{"compound": "AgTmTe2", "space_group": "I-42d, No. 122", "method": "HSE06 hybrid DFT", "remark": "4f levels left out", "calculated energy band gap [eV]": 2.49}
{"compound": "InBr", "space_group": "Cmcm, No. 63", "method": "HSEsol", "calculated energy band gap [eV]": 1.23, "experiment": "band gap 2.13 eV (single crystal, 2 K, wavelength-modulated absorption)"}
{"compound": "OsBa3ON4", "space_group": "I4/mcm, No. 140", "system": "start: r²SCAN", "method": "GW (G₀W₀@r2SCAN)", "calculated energy band gap [eV]": 2.59}
{"compound": "Al2Hg3Cl8", "space_group": "P-1, No. 2", "method": "r2SCAN+D4", "calculated energy band gap [eV]": 2.94}
{"compound": "Sn3In3Li2Na", "space_group": "Imm2, No. 44", "method": "r2SCAN meta-GGA", "calculated energy band gap [eV]": 0.00}
{"compound": "YLiP2Se6", "space_group": "R3, No. 146", "method": "HSE06 hybrid DFT", "calculated energy band gap [eV]": 2.64}
{"compound": "SnAlAgSe4", "space_group": "I-4, No. 82", "method": "HSEsol", "calculated energy band gap [eV]": 2.07, "experiment": "SnAlAgSe4 (tetragonal): band gap 1.85 eV"}
{"compound": "CuBaSeF", "space_group": "Cmme, No. 67", "method": "HSE06 hybrid DFT", "calculated energy band gap [eV]": 2.87, "experiment": "CuBaSeF (P4/nmm): band gap 3.0 eV (298 K, bulk, undoped)"}
{"compound": "PdSiBr7", "space_group": "P-1, No. 2", "system": "spin polarization neglected", "method": "r2SCAN+rVV10", "calculated energy band gap [eV]": 0.00}
{"compound": "CaNbO3", "space_group": "Pnma", "method": "r2SCAN meta-GGA", "calculated energy band gap [eV]": 0.00}
{"compound": "ordered Ba0.5Sr0.5Be2As2", "space_group": "P4/mmm, No. 123", "method": "r2SCAN meta-GGA", "calculated energy band gap [eV]": 0.44}
{"compound": "Pd3BrCl5", "space_group": "P-1, No. 2", "method": "HSE06 hybrid DFT", "calculated energy band gap [eV]": 2.03}
{"compound": "V2HfSrO8", "space_group": "C2/m, No. 12", "method": "GW (G₀W₀@r2SCAN)", "calculated energy band gap [eV]": 5.32}
{"compound": "Pt3LuB2", "space_group": "P6/mmm, No. 191", "method": "DFT (PBE)", "calculated energy band gap [eV]": 0.00}
{"compound": "Al2Nb", "space_group": "Cmcm, No. 63", "method": "r2SCAN meta-GGA", "calculated energy band gap [eV]": 0.00}
{"compound": "MnAsO4", "space_group": "C2/c, No. 15", "method": "HSE06 hybrid DFT", "calculated energy band gap [eV]": 2.66}
{"compound": "Pb4Ba3Te7", "space_group": "R3, No. 146", "method": "DD-r2SCANH with spin-orbit coupling", "calculated energy band gap [eV]": 1.72}
{"compound": "MnFeP", "space_group": "P63mc", "method": "r2SCAN meta-GGA", "calculated energy band gap [eV]": 0.00}
{"compound": "LaRb3I6", "space_group": "R3, No. 146", "method": "DD-RSH-CAM with spin-orbit coupling", "calculated energy band gap [eV]": 6.16}
{"compound": "BeMgSiC2", "space_group": "P3m1, No. 156", "method": "HSEsol", "calculated energy band gap [eV]": 2.15}
{"compound": "HfRb2F6", "space_group": "I4/m, No. 87", "method": "PBE0", "calculated energy band gap [eV]": 9.48}
{"compound": "Sn2Mg3Li2", "space_group": "Ibam, No. 72", "method": "r2SCAN meta-GGA", "calculated energy band gap [eV]": 0.00}
{"compound": "RbP3O8", "space_group": "P1, No. 1", "method": "DD-r2SCANH with spin-orbit coupling", "calculated energy band gap [eV]": 10.12}
{"compound": "SrGaO4B", "space_group": "R3, No. 146", "method": "DD-r2SCANH with spin-orbit coupling", "calculated energy band gap [eV]": 6.91}
{"compound": "SrCu2SiS4", "space_group": "I-42m", "method": "DD-r2SCANH with spin-orbit coupling", "calculated energy band gap [eV]": 2.67, "experiment": "SrCu2SiS4 (trigonal): band gap 3.4 eV"}
{"compound": "NaCl", "method": "r2SCAN0", "calculated energy band gap [eV]": 7.76, "experiment": "band gap 8.8 eV (cubic)"}
{"compound": "Ta3LaBa3O12", "space_group": "R3m, No. 160", "method": "HSE06 hybrid DFT", "calculated energy band gap [eV]": 4.77}
{"compound": "tetragonal TlS", "space_group": "I4/mcm, No. 140", "system": "start: r²SCAN", "method": "GW (G₀W₀@r2SCAN)", "calculated energy band gap [eV]": 1.35, "experiment": "band gap 0.9 eV"}
{"compound": "HfCdRbF7", "space_group": "Cmcm, No. 63", "method": "HSE06 hybrid DFT", "calculated energy band gap [eV]": 7.44}
{"compound": "Sn2Cu4Th3", "space_group": "P-3m1, No. 164", "method": "r2SCAN meta-GGA", "calculated energy band gap [eV]": 0.00}
{"compound": "TeO3", "space_group": "Imma, No. 74", "method": "HSE06 hybrid DFT", "calculated energy band gap [eV]": 2.12, "experiment": "TeO3 (VF3-type rhombohedral (phase I, beta-TeO3), R-3c): band gap 3.25 eV (powder)"}
{"compound": "CeSr2F8", "space_group": "I-42m, No. 121", "method": "r2SCAN meta-GGA", "calculated energy band gap [eV]": 3.12}